α-Na2IrO3 by optB88-vdW → V/N 11.4 Å^3/atom
orthorhombic Ag4V2O7 (Pbca) by revPBE (remark: it relaxed far from the starting structure) → V/N 19.8 Å^3/atom
cubic Ni3S4 (Fd-3m) by r2SCANh → V/N 15.6 Å^3/atom; vs experiment: volume 16.05 Å³/atom (diffraction)
SnF4 (I4/mmm) by rVV10 → V/N 13.5 Å^3/atom; vs experiment: volume 13.01 Å³/atom (diffraction)
L12 YPt3 (Pm-3m) by vdW-DF3-opt2 → V/N 17.1 Å^3/atom; vs experiment: volume 16.93 Å³/atom (diffraction)
orthorhombic PbB4O7 (Pmn21) by r2SCAN meta-GGA → V/N 8.6 Å^3/atom; vs experiment: volume 8.58 Å³/atom (293 K, diffraction)
tetragonal Pb4Ga4GeS12 (P-421c) by revTPSS → V/N 23.7 Å^3/atom; vs experiment: volume 23.43 Å³/atom (293 K, diffraction)
cubic YbB6 (Pm-3m) by revPBE+D3 → V/N 9.7 Å^3/atom